When LiNb0.75Ta0.25O3 (alloy, R3c) is measured, the band gap is 4.1 eV (diffuse reflectance).
Task: estimate the GW (G0W0 from r²SCAN) result for Li$_4$TaNb$_3$O$_{12}$ (R3, No. 146).
Answer: calculated band gap 5.4 eV

Task: estimate the DFT (r2SCAN) result for D023 titanium trialuminide (I4/mmm, No. 139).
Answer: mean atoms-in-molecules (AIM) basin volume for Ti 12.2 Å³ and mean atoms-in-molecules (AIM) basin volume for Al 16.7 Å³